Computed values

| Crystal | Space group | System | Theory | Remark | Formation enthalpy [eV per atom] | experimental value |
|---|---|---|---|---|---|---|
| tetragonal CoNi₃Ge₂ | P4mm | - | DFT (PBEsol) | - | -0.27 | - |
| hexagonal U₂CuAuSn₂ | P6̄m2 | 1 + 1 superlattice | DFT (PBEsol) | - | -0.09 | - |
| cubic Rb₂ZrI₆ | Fm3̄m | - | DFT-LDA | doubtful: it includes the strain energy of another functional's geometry | -1.52 | - |
| trigonal KNaCu₂TeSe | P3̄m1 | 2 + 2 superlattice | PET-OMAD-S (machine-learned potential) | - | -0.54 | - |
| trigonal Ge₂InGaBi₂Se₂ | P3m1 | 2 + 2 superlattice | rev-vdW-DF2 | - | -0.16 | - |
| monoclinic Ag₂SnAsP | P2/m | 1 + 1 superlattice | DFT (PBEsol) | - | 0.10 | - |
| AgCu6In | P-6m2 | - | hybrid DFT (HSE06) | doubtful: it includes the strain energy of another functional's geometry | 0.01 | - |
| orthorhombic Zr₂PdPtCu₂In₂ | Pmmm | 2 + 2 superlattice | MACE-MPA-0 (machine-learned potential) | - | -0.51 | - |
| orthorhombic ditungsten boride | Pbcn | - | DFT (PBEsol) | - | -0.12 | W2B (tetragonal, I4/mcm): formation enthalpy = -66.9 kJ/mol (298 K) |
| orthorhombic ordered Hf₀.₅Ti₀.₅Cr₂ | Pmma | 2 + 2 superlattice | MS-B86bl | - | 0.02 | - |
| Hf2Zr2CN2 | P2 | 2 + 2 superlattice | LAK | doubtful: it includes the strain energy of another functional's geometry | -1.34 | - |
| orthorhombic potassium niobate | - | - | hybrid DFT (HSE06) | - | -2.65 | formation enthalpy = -1336 kJ/mol (orthorhombic perovskite, powder, 298 K, oxide melt solution calorimetry with thermochemical cycle) |